{"compound": "La2AuZnSi2", "space_group": "P-6m2", "method": "DFT-LDA", "cell volume per atom [Å³/atom]": 22}
{"compound": "Sc4InSiC2", "space_group": "P-6m2", "method": "r2SCAN+SOC", "cell volume per atom [Å³/atom]": 17}
{"compound": "BaAg2SiSe4", "space_group": "I222", "method": "HSE06 hybrid DFT", "cell volume per atom [Å³/atom]": 27}
{"compound": "Ti4ZnPt", "space_group": "Cmmm", "method": "r2SCAN meta-GGA", "cell volume per atom [Å³/atom]": 16}
{"compound": "wurtzite cadmium selenide", "system": "+2% biaxial strain parallel to (10-10)", "method": "r2SCAN meta-GGA", "cell volume per atom [Å³/atom]": 29, "experiment": "unstrained CdSe (P63mc): volume 28.05 Å³/atom (diffraction)"}
{"compound": "IrPS", "space_group": "P2_13", "system": "+2.4% uniaxial strain parallel to [001]", "method": "r2SCAN meta-GGA", "cell volume per atom [Å³/atom]": 15}
{"compound": "W3Mo2Ru", "space_group": "P4/mmm", "method": "MS0", "cell volume per atom [Å³/atom]": 15}
{"compound": "ordered Ge0.25Si0.75", "space_group": "P-6m2", "method": "DFT (PBEsol)", "cell volume per atom [Å³/atom]": 21}